Computed values

HSE06 hybrid DFT predicts that Li6SbOF (No. 216) has a calculated Eg of 1.54 eV.
DFT (PBEsol) gives Zn2SiO4 phase III a shear elastic modulus of 37 GPa and a Young modulus of 96 GPa.
r2SCAN+rVV10 predicts that AgCuFe2Te4 (No. 82) has a net magnetic moment μ of 0.00 μB/atom.
r2SCAN+rVV10 predicts that Sc2Te2S (R-3m) has a net magnetic moment μ of 0.00 μB/atom.
r2SCAN meta-GGA predicts that TiCrMnC (P4/nmm) has a shear elastic modulus of 120 GPa and a Young modulus of 268 GPa.
r2SCAN+rVV10 gives PtAu2ZrO5 (No. 62) an E_f of -1.45 eV atom⁻¹.
r2SCAN+rVV10 predicts that AlHTe (P21/c) has a V/N of 20.8 Å³/atom.
r2SCAN+rVV10 predicts that BiGaO2 (No. 2) has an E_f of -1.55 eV atom⁻¹.
DFT (PBEsol) predicts that the Be2As2O7(110) surface (No. 65) has a γ_surf of 0.43 J m-2.
r2SCAN+rVV10 gives YTiNbMo2O12 (No. 8) a mass density of 4.55 g/cm³, a formation energy ΔEcp relative to the most competing phases of 69 meV atom⁻¹ and an E_coh of 6.41 eV atom⁻¹.
r2SCAN meta-GGA predicts that the Na6WO6(10-11) surface (No. 148) has an E_vac − E_VBM of 3.36 eV.
r2SCAN meta-GGA predicts that the Mn3Fe(110) surface (No. 123) has a γ_surf of 1.96 J m-2.
r2SCAN+U predicts that ZnPtCrO3 (P3m1) has a V/N of 11.4 Å³/atom.
r2SCANh predicts that MgAl2S4 (Pna21) has an E_f of -1.42 eV atom⁻¹.
r2SCAN+U gives SrMnGa2O6 (No. 14) a V/N of 12.9 Å³/atom.
r2SCAN meta-GGA predicts that w-BN (No. 186) has a calculated Eg (direct) of 8.99 eV. When BN (hexagonal (layered), P63/mmc) is measured, the smallest direct gap is 6.42 eV (film, 300 K, photocurrent excitation spectroscopy).
r2SCAN+U gives Lu4FeSbO10 (No. 6) a net magnetic moment μ of 0.00 μB/atom.
r2SCAN meta-GGA gives Ti2W10Re3Mn (No. 166) a maximum local magnetic moment of 2.81 μ_B, a μ_0M_s of 0.09 T, an unsigned degree of spin polarisation at EF of 19 % and a ferromagnetic stabilization energy relative to the lowest competing magnetic order of 18 meV per magnetic atom.
r2SCAN meta-GGA predicts that Bi2O3 (R3m) has a V/N of 27.3 Å³/atom. In experiments on Bi2O3 (P-421c), the volume is 16.91 Å³/atom (diffraction).
r2SCAN meta-GGA gives TaReOs (No. 107) a net magnetic moment μ of 0.00 μB/atom.
r2SCAN meta-GGA gives SrCo2GeO6 (No. 176) a net magnetic moment μ of 0.00 μB/atom.
GW (G₀W₀@r2SCAN) predicts that V2O5 (No. 12) has a calculated Eg of 2.92 eV. Experimentally, V2O5 (Pmmn) has a band gap of 2.23 eV.
r2SCAN meta-GGA predicts that YMgIr2Zn2 (Imm2) has an E_f of -0.59 eV atom⁻¹.
r2SCAN meta-GGA predicts that the Sr2Al2SiO7(102) surface (No. 4) has a γ_surf of 1.25 J m-2.
r2SCAN meta-GGA predicts that Fe6PdCuAl8 (P4/mmm) has a V/N of 12.7 Å³/atom.
r2SCAN meta-GGA predicts that the (0001) surface of MoRu3 (P63/mmc) has a vacuum work function of 4.61 eV.
r2SCAN meta-GGA gives AlO(NO3) (No. 4) a V/N of 15.3 Å³/atom.
r2SCAN+DMFT at 600 K with a fixed double counting, paramagnetic gives Mg2NiRh5Si2 (No. 127) (double counting: fixed, bands: r2scan, kelvin: 600) a charge gap of the paramagnetic DMFT solution of 0.0 eV, a maximum persistent local moment μ_loc (one Cartesian component, paramagnetic DMFT) of 0.60 μ_B and a largest single-axis instantaneous local moment from dynamical mean-field theory of 1.09 μ_B.
r2SCAN meta-GGA predicts that ScFeSi (No. 189) has a calculated Eg of 0.00 eV.
HSE06 fit to orders gives MnCrBO4 (No. 62) (transition: Néel) a HSE06 Weiss constant from a fit to ordered spin states of -315 K.
r2SCAN meta-GGA gives the Pb2HfReO6(111) surface (No. 12) a γ_surf of 0.97 J m-2.
the RPA on formation and cohesion (on r2SCAN's orbitals) gives Ba2SnTe3 (P-3m1) (remark: from white Sn) an E_f (RPA) of -1.44 eV atom⁻¹.